Calculated properties

The (100) surface of Co3PtPd2 (space group C2/m) (10.9 Å film) was studied in HSE06, where its net magnetic moment μ equals 1.24 μB per atom.
AgScY2(110) (space group P4/mmm, tetragonal) (9.9 Å slab) was studied in HISS (remark: doubtful: it includes the strain energy of another functional's geometry), where its surface formation energy equals 0.94 J m-2.
Sn3Au8Ba3 (space group C2/m, monoclinic) was studied in HSE06, where its density of states N(E) averaged over approximately EF ± 0.4 eV equals 0.361 states/eV per atom.
AgPSe(100) (space group Pnma, orthorhombic) (12.3 Å slab) was studied in r2SCAN, where its surface formation energy equals 0.22 J m-2.
Within r2SCAN, PdBaGe2 (space group R-3m, rhombohedral) is found to have a density of states N(E) averaged over approximately EF ± 0.4 eV of 0.317 states/eV per atom.
A (001)-oriented film of PbF3 (thickness ≈ 9 Å) was studied in HSE06, where its calculated Eg^dir equals 4.090 eV.
A neutral Ta vacancy in TaCoAl5 (space group P4/mmm) (28-atom cell, from the pure elements) was studied in SCAN+rVV10 (remark: doubtful: it includes the strain energy of another functional's geometry), where its E_form equals 0.18 eV.
Cd2SrGe2 (space group I4/mmm, tetragonal) was studied in PBEsol, where its volume equals 23.2 Å^3/atom. When Cd2SrGe2 (I4/mmm) is measured, the volume is 24.18 Å³/atom (diffraction).
Within MVS, a neutral Zn vacancy in Hg3ZnS4 (space group P-43m) (32-atom cell) is found to have a calculated widest DOS gap near the Fermi level EF of 1.404 eV and a calculated gap between the highest occupied and lowest unoccupied levels of 0.000 eV.
Within r2SCAN, Ga6Pt3NiLa (space group P-6m2, hexagonal) is found to have a volume of 16.6 Å^3/atom.
Ga substituting for Mg (site 1 of 2) in high-pressure clinoenstatite (MgSiO3) (space group C2/c) (1 in 12) was studied in HSE06, where its ΔE_sub equals 5.13 eV.
A Sn-for-In substitution (site 4 of 5) in Ga2In5PSb6 (space group R3m, rhombohedral) (20% Sn substitution) was studied in r2SCAN (remark: doubtful), where its total magnetization of the cell equals 0.102 μB and its maximum local spin moment equals 0.030 μB.
Within HSE06, a Cd-for-Al substitution in AlBa3O5 (space group I4/mcm, tetragonal) (site fraction 1/8) is found to have a density of states N(E) averaged over approximately EF ± 0.4 eV of 0.599 states/eV per atom.
Ti2GaC MAX phase (space group P63/mmc) was studied in optB86b-vdW, where its density of states N(E) averaged over approximately EF ± 0.4 eV equals 0.399 states/eV per atom.
A Ge-for-Ga substitution (site 1 of 3) in SnGa3La4 (space group Pmm2, orthorhombic) (site fraction 1/12) was studied in r2SCAN, where its density of states N(E) averaged over approximately EF ± 0.4 eV equals 0.840 states/eV per atom.
Within r2SCAN, SbAsN2O2 (space group P1) (remark: doubtful) is found to have an orientationally averaged effective hole mass (harmonic average) of 2.140 m_e.
A (10-10)-oriented film of Rh3MgCa2 (roughly 10 angstroms thick, using the ordered phase's crystallographic axes) was studied in vdW-DF3-opt1, where its vacuum work function equals 3.24 eV.
Al2MgSe2Te2 (space group C2, monoclinic) was studied in HSE06, where its modulus of rigidity (Hill average) equals 18.54 GPa, its polycrystalline Young's modulus (Hill) equals 47.20 GPa, its Poisson's ratio (Hill) equals 0.273, its polycrystalline P-wave velocity equals 3.849 km s⁻¹, its transverse acoustic velocity vT in polycrystalline form equals 2.150 km s⁻¹ and its Debye temperature from elastic wave velocities equals 231.8 K.
Within PBEsol, a neutral Sc vacancy in Pt2Sc2Ba (space group I4/mmm, tetragonal) (cell size N_atoms = 25) is found to have a density of states N(E) averaged over approximately EF ± 0.4 eV of 0.711 states/eV per atom.
A Hg-for-Zn substitution in ZnPtSr2 (space group Amm2, orthorhombic) (site fraction 1/6) was studied in r2SCAN, where its ΔE_sub equals -0.32 eV.
WNb3(0001) (space group R-3m, rhombohedral) (4.6 Å slab) was studied in HISS, where its vacuum work function equals 3.43 eV.
NiAgCu2 (space group R3m) was studied in MACE-MPA-0 (machine-learned potential), where its elastic tensor component C44 equals 33.13 GPa, its Poisson's ratio (Hill) equals 0.347, its polycrystalline P-wave velocity equals 4.468 km s⁻¹, its transverse acoustic velocity vT in polycrystalline form equals 2.161 km s⁻¹ and its Debye temperature from elastic wave velocities equals 304.5 K.
A neutral Sb vacancy in BiSc4Sb2 (space group I-42d, tetragonal) (cell size N_atoms = 28) was studied in r2SCAN, where its mean radial displacement of the defect's first coordination shell (positive outward) equals 0.030 angstrom and its greatest distance moved by any host atom equals 0.127 angstrom.
A Sb-for-Se substitution in Sn4SeTe3 (space group P2/c, monoclinic) (site fraction 1/4) was studied in HSE06, where its calculated gap between the highest occupied and lowest unoccupied levels equals 0.000 eV.